Computed values

## KCNS in Pbcm
DFT-PBEsol results
theoretical widest DOS gap near the Fermi level EF: 3.916 eV
theoretical highest occupied to lowest unoccupied eigenvalue gap: 3.916 eV

## cubic Ti4C3N in #221, sulfur on the nitrogen site, sublattice concentration 1/4
DFT-PBE results
N(E) within ~0.4 eV of EF: 0.272 states/eV per atom

## monoclinic H4MnO2Br2 in #12
DFT-PBE results
theoretical E_gap: 1.86 eV

## orthorhombic Mg2Ag5 in #71, gold on the magnesium site, 10% Au-doped
DFT-PBEsol results
a-axis length: 2.976 Å
b lattice parameter: 3.982 Å
cell parameter along the c axis: 20.40 Å
average bond length at the dopant site (12 nearest neighbors): 2.901 Å
ΔV/V (per-atom volumes): -0.840 %

## CsTlClBr in P4mm
PET-OMAD-S (machine-learned potential) results
remark: without LO-TO splitting
highest phonon wavenumber at q = 0 (without LO–TO splitting): 121 cm-1

## orthorhombic HfPtGe2(100) surface in #31, slab thickness = 7.7 Å
DFT-PBE results
N(E) within ~0.2 eV of EF: 0.644 states/eV per atom

## Sn2Ge3SiN8 in C2/m, neutral N vacancy (next to 1 Ge, 1 Si and 2 Sn), 28-atom cell, from the pure elements
MACE-MPA-0 (machine-learned potential) results
defect formation enthalpy ΔHf: 1.56 eV

## vacancy-ordered double perovskite cesium tellurium iodide
PBE0@PBE results
theoretical E_gap: 2.60 eV
measured: band gap 1.5 eV (indirect)

## PbI2, sheet
DFT-HSE06 results
ionization potential: 6.88 eV

## corundum-type indium sulfide(0001) surface, slab thickness = 8.8 Å
PET-OMAD-S+D3(BJ) (machine-learned potential) results
surface energy: 0.34 J/m2

## orthorhombic CaAg in #63, neutral calcium monovacancy, simulation box of 24 atoms
DFT-PBE results
N(E) within ~0.4 eV of EF: 0.507 states/eV per atom

## orthorhombic TiVO4(100) surface in #31, slab thickness = 5.6 Å
PBE+U results
remark: doubtful: the result may owe much to the strain of another method's geometry
E_vac − E_CBM: 4.52 eV

## wurtzite zinc telluride in #186
HSE06@PBE results
theoretical E_gap: 2.25 eV
measured: ZnTe (P63mc): band gap 2.3 eV (nanostructure, micro-photoluminescence of single nanowires at room temperature)

## trigonal TaSi4C5 in #156, phosphorus on the carbon site (site 3 of 5), sublattice concentration 1/20
LAK results
remark: doubtful: it includes the strain energy of another functional's geometry
substitutional energy: 0.08 eV

## trigonal In2Al4PAs5 in #156, silicon on the aluminum site (next to 2 Al, 3 As and 3 P), sublattice concentration 1/12
PET-OMat-S (machine-learned potential) results
substitutional energy: 1.05 eV

## ordered AlSe0.5S0.5, isolated sheet
DFT-PBE results
remark: doubtful
E_vac − E_CBM: 3.35 eV